DFT results

## S2Se4Sn3 (Cm, No. 8)
HSE06@PBE results
computed E_g: 1.21 eV

## BiSbS3 (C2/m), sheet, 1 layer
r²SCAN+D3(BJ) results
remark: doubtful: it includes the strain energy of another functional's geometry
energy of cleavage: 0.29 J/m^2

## BiSb3Y4 (Pm-3m, No. 221)
AM05 results
remark: doubtful: it includes the strain energy of another functional's geometry
enthalpy of formation: -1.09 eV per atom

## L12 Pt3Zn (Pm-3m)
r²SCAN results
N(E) within ~0.2 eV of E_F: 0.784 states/eV per atom
⟨v_F⟩: 4.846 10⁵ m/s

## MoSe3TeW (P3m1, No. 156), neutral W antisite on the Te site, 24-atom cell, from the pure elements
rev-vdW-DF2 results
E_form: 4.48 eV

## zinc-blende CdTe (F-43m), (110) surface, 11.7 Å film
GGA-PBE results
nearest-neighbor distance averaged over all atoms: 2.826 Å
slab thickness between the outermost nuclei: 9.780 Å
minimum nearest-neighbour distance: 2.803 Å

## hafnium phosphide (Fm-3m, No. 225), (001) facet, 15.7 Å film
r²SCAN results
remark: doubtful: it includes the strain energy of another functional's geometry
E_surf: 0.83 J/m^2

## TiSi2O6 (C222), neutral O vacancy (next to 2 Si), 36-atom cell, from the pure elements
vdW-DF-cx results
remark: doubtful: it includes the strain energy of another functional's geometry
E_form: 5.48 eV

## cristobalite-type aluminum orthophosphate (I-4, No. 82), (100) facet, 5.1 Å film
MACE-MPA-0 (machine-learned potential) results
E_surf: 0.53 J/m^2

## Al2NP (P3m1, No. 156), (11-20) facet, 8.7 Å film
HSE results
ionization energy: 5.54 eV

## cubic aluminum antimonide, neutral missing Al atom, 32-atom cell
GGA-PBE results
mean outward relaxation of the nearest neighbours around the defect: -0.204 Å
greatest distance moved by any host atom: 0.204 Å

## ClScTe, isolated sheet, under +1% of biaxial strain in its plane
WC results
computed maximum gap around the Fermi energy: 0.914 eV
computed HOMO-LUMO gap: 0.914 eV

## MoN2Nb (P63/mmc, No. 194)
MACE-MPA-0 (machine-learned potential) results
enthalpy of formation: -0.71 eV per atom

## S2Se2SnZr (Pm, No. 6), isolated sheet, 2 layers
DFT-LDA results
remark: doubtful
workfunction: 6.28 eV

## cubic indium(III) phosphide (F-43m, No. 216), (110) facet, 16.7 Å film
DFT-LDA results
ionization energy: 5.20 eV
lab value: ionisation energy = 5.85 eV ((110) face, photoemission)

## Al4Sb2AsP (P-42m)
GGA-PBEsol results
bulk modulus: 65 GPa

## AuNaSe (P63/mmc, No. 194), (11-20) facet, 6.6 Å film
r²SCAN+D3(BJ) results
E_surf: 0.46 J/m^2

## ordered Ge0.75Si0.25 (P3m1, No. 156), Al replacing Ge (site 5 of 9), 1 in 27
GGA-PBEsol results
a-axis lattice constant: 3.956 Å
cell length c: 19.66 Å
mean dopant-site bond length (CN = 4): 2.448 Å
volumetric strain based on volume per atom: 0.258 %

## Na2BrF (P4/mmm)
revPBE results
polycrystalline shear modulus in the Voigt-Reuss-Hill approximation: 13.11 GPa
aggregate Young's modulus Y (VRH): 32.53 GPa
mixing energy relative to NaF and NaBr in the Fm-3m structure: 176.2 meV/atom
Hill-averaged Poisson ratio: 0.241
longitudinal sound velocity v_l (polycrystalline): 3.832 km/s
transverse acoustic velocity v_T in polycrystalline form: 2.239 km/s

## CuRu3 (Pm-3m, No. 221)
r²SCAN results
remark: doubtful: it includes the strain energy of another functional's geometry
enthalpy of formation: 0.34 eV per atom

## AuCu5Sn2 (Amm2, No. 38), Pb replacing Sn (site 2 of 2), 12.5% Pb
r²SCAN results
a-axis lattice constant: 4.309 Å
unit-cell edge length b: 5.808 Å
cell length c: 9.699 Å
mean dopant-site bond length (CN = 12): 2.887 Å
volumetric strain based on volume per atom: 1.030 %

## CuHfZr (I4mm, No. 107)
GGA-PBEsol results
lowest zone-center optical phonon frequency (negative if imaginary): 134.0 cm-1

## 2H-silver gallium oxide, N replacing O, 25% N
GGA-PBEsol results
computed HOMO-LUMO gap: 0.000 eV

## GeSi5W3 (Fmm2, No. 42), (010) facet, 13.7 Å film
optB86b-vdW results
workfunction: 4.55 eV